Q: What does HSE06 give for La (Im-3m)?
A: The volume is 39.4 Å³ per atom.
Experiment gives La (Fm-3m) a volume of 37.13 Å³/atom (diffraction).

Task: estimate the PBEsol result for HfSe (Cmcm).
Answer: density of states within about 0.4 eV of the Fermi level 0.310 states/eV per atom

Q: What does PBEsol+SOC give for CoZrO3 (R-3)?
A: The largest spin moment on one atom is 2.572 μB and the largest orbital moment on one atom, in size is 0.162 μB.

Task: estimate the r2SCAN result for Ag₂HgGeO₄ (Aem2).
Answer: energy of formation -0.78 eV per atom

Q: What does r2SCAN give for MoPd₃Te₂Se₆ (P1)?
A: The density of states within about 0.4 eV of the Fermi level is 0.497 states/eV per atom.

Task: estimate the PET-OMat-S (machine-learned potential) result for ordered CdS₀.₇₅Te₀.₂₅ (C2/c).
Answer: lowest optical phonon at the zone centre (negative if imaginary) -39.81 cm⁻¹

Q: What does SevenNet-l3i5+D3(BJ) (machine-learned potential) give for C₃H₂₀N₄Se₁₀ (Fmm2) (remark: doubtful: it relaxed to a cell whose proportions differ from the given one's by over 8%)?
A: The lowest optical phonon at the zone centre (negative if imaginary) is 24.74 cm⁻¹.

Q: What does PBEsol give for θ-Al₂Cu (I4/mcm) (+2.4% biaxial strain in the (100) plane)?
A: The volume is 14.8 Å³ per atom.
Experiment gives unstrained Al2Cu (I4/mcm) a volume of 14.96 Å³/atom (diffraction).

Q: What does LDA give for fct CoPt (-0.75% biaxial strain in the (001) plane)?
A: The density of states within about 0.2 eV of the Fermi level is 1.167 states/eV per atom, the mean Fermi velocity is 3.865 10⁵ m/s, the spin polarisation near the Fermi level is -44.80 %, the largest spin moment on one atom is 1.665 μB and the mean in-plane stress, positive in tension is -3.578 GPa.
In the lab, CoPt (P4/mmm) shows an ordered moment of 1.7 μB (for Co, on a powder).

Task: estimate the r2SCAN result for α-PbO₂ (-1.6% uniaxial strain along [100]).
Answer: calculated band gap 0.00 eV
In the lab, unstrained PbO2 (β, P42/mnm) shows an optical gap of 1.7 eV.

Q: What does mBEEF give for Li2AgAsSeS3 (Cm) (remark: doubtful: it includes the strain energy of another functional's geometry)?
A: The energy of formation is -0.68 eV per atom.

Q: What does PBEsol give for FePd₄Ni₄ (C2/m) (+2% biaxial strain in the (100) plane)?
A: The net moment is 0.79 μB per atom.